Computed values

Q: What does DFT-r2SCAN give for a neutral Sn self-interstitial (Snᵢ) in monoclinic Ag₂SnTe₃ (Cc) (36-atom supercell)?
A: The theoretical largest spacing between adjacent energy levels near the Fermi level is 0.280 eV and the theoretical energy gap between occupied and unoccupied states is 0.280 eV.
As measured, undoped Ag2SnTe3 (phase not stated) has a band gap of 0.08 eV (thermal gap, transport).

Task: estimate the DFT-HSE06 result for InAlPSb (Pmc21).
Answer: theoretical largest spacing between adjacent energy levels near the Fermi level 1.058 eV and theoretical energy gap between occupied and unoccupied states 1.058 eV

Task: estimate the DFT-HSE06 result for Ru incorporated on the Sc sublattice (RuSc) in rock-salt NSc (1 in every 16 substituted).
Answer: theoretical largest spacing between adjacent energy levels near the Fermi level 0.853 eV, theoretical energy gap between occupied and unoccupied states 0.000 eV, total spin moment per cell 1 μB and largest single-site spin moment (m_max) 0.775 μB
When undoped NSc (Fm-3m) is measured, the band gap is 0.9 eV.

Q: What does DFT-HSE06 give for Mn incorporated on the Ag sublattice (MnAg) in tetragonal AgLiO₄S (I4̄) (1 in every 5 substituted) (remark: doubtful: the moment doesn't fit the electron count, so bands are partly filled on this k-mesh)?
A: The theoretical largest spacing between adjacent energy levels near the Fermi level is 4.450 eV, the theoretical energy gap between occupied and unoccupied states is 0.000 eV, the total spin moment per cell is 4.75 μB and the largest single-site spin moment (m_max) is 4.571 μB.

Task: estimate the DFT-PBEsol result for tetragonal GaNaO₂ (I4̄2d).
Answer: theoretical largest spacing between adjacent energy levels near the Fermi level 2.753 eV and theoretical energy gap between occupied and unoccupied states 2.753 eV

Task: estimate the DFT-PBEsol result for breyite (CaO₃Si) (P1̄).
Answer: theoretical largest spacing between adjacent energy levels near the Fermi level 4.838 eV and theoretical energy gap between occupied and unoccupied states 4.838 eV

Task: estimate the DFT-PBEsol result for a neutral Cd-site vacancy (VCd) (site 2 of 5) in monoclinic ordered Mg₀.₁₂₅Cd₀.₈₇₅Se₀.₃₇₅Te₀.₆₂₅ (Cm) (32-atom supercell).
Answer: theoretical largest spacing between adjacent energy levels near the Fermi level 0.807 eV and theoretical energy gap between occupied and unoccupied states 0.000 eV

Task: estimate the DFT-HSE06 result for monoclinic Ge₄SeSn₂Te₅ (Pm).
Answer: theoretical largest spacing between adjacent energy levels near the Fermi level 0.346 eV and theoretical energy gap between occupied and unoccupied states 0.346 eV

Q: What does vdW-DF2 give for orthorhombic ordered PbSe₀.₅Te₀.₅ (Imma)?
A: The theoretical largest spacing between adjacent energy levels near the Fermi level is 0.494 eV and the theoretical energy gap between occupied and unoccupied states is 0.494 eV.
Experiment gives PbSe0.5Te0.5 (alloy, Fm-3m) a band gap of 0.3 eV (300 K, optical gap).

Q: What does WC give for tetragonal O₃W (P4̄2₁m)?
A: The theoretical largest spacing between adjacent energy levels near the Fermi level is 1.114 eV and the theoretical energy gap between occupied and unoccupied states is 1.114 eV.
Experiment gives O3W (phase not stated) a band gap of 2.7 eV (indirect, approximate).

Q: What does DFT-HSE06 give for a neutral O interstitial in AuGaTe2 (I-42d) (32-atom cell)?
A: The theoretical largest spacing between adjacent energy levels near the Fermi level is 0.521 eV and the theoretical energy gap between occupied and unoccupied states is 0.521 eV.

Q: What does r2SCAN-L give for cubic BaCoH₆K (F4̄3m)?
A: The theoretical largest spacing between adjacent energy levels near the Fermi level is 2.049 eV and the theoretical energy gap between occupied and unoccupied states is 2.049 eV.

Q: What does DFT-HSE06 give for monoclinic O₇V₂Y₂ (C2/m)?
A: The theoretical largest spacing between adjacent energy levels near the Fermi level is 2.510 eV, the theoretical energy gap between occupied and unoccupied states is 1.084 eV and the largest single-site spin moment (m_max) is 0.872 μB.

Q: What does DFT-r2SCAN give for the neutral Li interstitial (Liᵢ) in orthorhombic ordered Si₀.₅Ge₀.₃Sn₀.₂ (Imm2) (30-atom supercell)?
A: The theoretical largest spacing between adjacent energy levels near the Fermi level is 0.318 eV and the theoretical energy gap between occupied and unoccupied states is 0.000 eV.

Q: What does DFT-HSE06 give for Bi incorporated on the La sublattice (BiLa) in a sheet of FI₂La (1 in every 9 substituted)?
A: The theoretical largest spacing between adjacent energy levels near the Fermi level is 3.803 eV and the theoretical energy gap between occupied and unoccupied states is 3.803 eV.

Q: What does DFT-HSE06 give for monoclinic ordered Ga₀.₇₅Al₀.₂₅P₀.₅As₀.₅ (Pm)?
A: The theoretical largest spacing between adjacent energy levels near the Fermi level is 2.092 eV and the theoretical energy gap between occupied and unoccupied states is 2.092 eV.